First-principles data

Q: What does PET-OMAD-S (machine-learned potential) give for AlGaAsP (Pmm2) (+2.4% biaxial strain in the (010) plane)?
A: The V/N is 22.2 Å³/atom.

Task: estimate the DFT-LDA result for PdCo$_{2}$Si$_{6}$ (P$\bar{3}$m1) (-4.5% biaxial strain in the (10-10) plane).
Answer: V/N 12.9 Å³/atom

Task: estimate the DFT-LDA result for HgZnSe$_{2}$ (R3m).
Answer: V/N 24.8 Å³/atom

Q: What does GGA-PBE give for SnGeSi$_{6}$ (Amm2) (+0.8% uniaxial strain along [010])?
A: The strain energy E$_{s}$ is 0.592 meV per atom and the uniaxial stress (+ tensile, − compressive) is 1.047 GPa.

Measurements on unstrained LiPdGa2 (Fm-3m) find a volume of 13.87 Å³/atom (diffraction).
Task: estimate the GGA-PBEsol result for LiPdGa$_{2}$ (Fm$\bar{3}$m) (+2.4% biaxial strain in the (001) plane).
Answer: V/N 14.3 Å³/atom

Q: What does rSCAN give for Al$_{8}$N$_{5}$P$_{3}$ (P3m1)?
A: The electronic DOS in a window of about ±0.4 eV centered on the Fermi energy is 0.039 states/eV per atom.

Q: What does GGA-PBE give for Sc$_{6}$InAlN$_{8}$ (Pmmm) (+0.75% uniaxial strain along [100])?
A: The hole effective mass (harmonic mean over directions) is 0.368 m_e, the strain energy E$_{s}$ is 0.662 meV per atom and the uniaxial stress (+ tensile, − compressive) is 2.626 GPa.

In the lab, unstrained WSe2 (P63/mmc) shows a smallest direct gap of 1.62 eV (300 K, piezoreflectance).
Q: What does HSE06@PBE give for WSe$_{2}$ (P6$_{3}$/mmc) (on the lattice of WS2)?
A: The theoretical minimum direct band gap is 2.058 eV.

Q: What does PET-OMat-S (machine-learned potential) give for Ba$_{2}$EuSi$_{6}$ (P$\bar{3}$m1)?
A: The V/N is 24.0 Å³/atom.

Task: estimate the PET-MAD-S 1.6 (machine-learned potential) result for Hf$_{2}$CN (R$\bar{3}$m) (+3% biaxial strain in the (11-20) plane).
Answer: strain energy E$_{s}$ 31.44 meV per atom and average in-plane normal stress (+ tensile, − compressive) 13.49 GPa

Q: What does PBE+U give for Co$_{4}$OF$_{6}$ (Ccce)?
A: The total magnetic moment per atom is 0.00 Bohr magnetons per atom.

Q: What does WC give for SnPb$_{2}$S$_{3}$ (Immm) (+1.5% biaxial strain in the (001) plane)?
A: The strain energy E$_{s}$ is 3.673 meV per atom and the average in-plane normal stress (+ tensile, − compressive) is 1.587 GPa.

Task: estimate the CHGNet 0.3.0 (machine-learned potential) result for MnZn (Pm$\bar{3}$m).
Answer: modulus of rigidity (Hill average) 25.46 GPa, Hill-averaged Young's modulus 62.20 GPa, second-order elastic constant C$_{11}$ 47.78 GPa, second-order elastic constant C$_{12}$ 31.97 GPa, second-order elastic constant C$_{44}$ 52.70 GPa and ν (Hill average) 0.222

Experimentally, FeBr3 (R-3) has a = 6.42, c = 18.4 Å (α-TiCl3 type, X-ray diffraction) and a density of 4.5 g/cm³ (hexagonal).
Q: What does rVV10 give for FeBr$_{3}$ (R$\bar{3}$)?
A: The a-axis length is 6.480 Å, the lattice constant c is 17.86 Å, the crystallographic density D$_{x}$ is 4.535 g/cm3, the mean nearest-neighbor separation is 2.481 Å, the minimum distance from Fe to its nearest neighbors is 2.481 Å and the longest Fe–X distance (X = first-shell neighbor) is 2.667 Å.

Q: What does GGA-PBE give for HfSi4C5 (R3m)?
A: The theoretical minimum direct band gap is 1.279 eV.

In the lab, CaF2 (Fm-3m) shows a longitudinal speed of sound of 6.679 km/s (295.5 K, Hill average of single-crystal constants), a transverse speed of sound of 3.665 km/s (fluorite, 295.5 K, Hill average of single-crystal constants, pulse ultrasonic) and a Debye temperature of 470 K (fluorite).
Q: What does PET-OMAD-S (machine-learned potential) give for alpha-CaF$_{2}$?
A: The polycrystalline P-wave velocity is 6.570 km s⁻¹, the polycrystalline transverse sound velocity is 3.651 km s⁻¹ and the θ$_{D}$^el is 511.4 K.

Task: estimate the r2SCAN meta-GGA result for GaAlNSb (Pmm2).
Answer: V/N 18.4 Å³/atom

Task: estimate the GGA-PBEsol result for CdIn$_{2}$O$_{4}$ (Fd$\bar{3}$m) (on the lattice of ZnIn2O4).
Answer: mean nearest-neighbor separation 2.117 Å and mean distance between the cadmium site and the 4 closest atoms 2.111 Å

When NbN (hexagonal) is measured, the formation enthalpy is -56.8 kcal/mol.
Q: What does WC give for delta′-NbN (started as NiAs type) (remark: doubtful: it includes the strain energy of another functional's geometry)?
A: The formation energy per atom is -1.40 eV/atom.

Q: What does r2SCAN meta-GGA give for BaCd4La (F-43m) (+1.5% uniaxial strain along [001])?
A: The electronic DOS in a window of about ±0.2 eV centered on the Fermi energy is 0.625 states/eV per atom.

Experiment gives In (I4/mmm) a volume of 25.49 Å³/atom (diffraction).
Task: estimate the vdW-DF-cx result for fcc In.
Answer: V/N 26.0 Å³/atom

Task: estimate the r2SCAN meta-GGA result for HfZrO$_{4}$ (R$\bar{3}$m) (at 4.5 GPa).
Answer: volumetric strain -1.613 %

Q: What does MACE-MPA-0+D3(BJ) (machine-learned potential) give for fluorite TiO$_{2}$ (Fm$\bar{3}$m)?
A: The ΔE relative to the rutile structure is 213.3 meV per atom.

In experiments on unstrained CuSr2TeO6 (I4/m), the ordered moment is 0.69 μB (for Cu, at 1.5 K, by neutron diffraction).
Q: What does PBE+D3 give for CuSr₂TeO₆ (I4/m, No. 87) ((001) in-plane biaxial strain of +2.4%)?
A: The maximum local spin moment is 0.758 μ_B.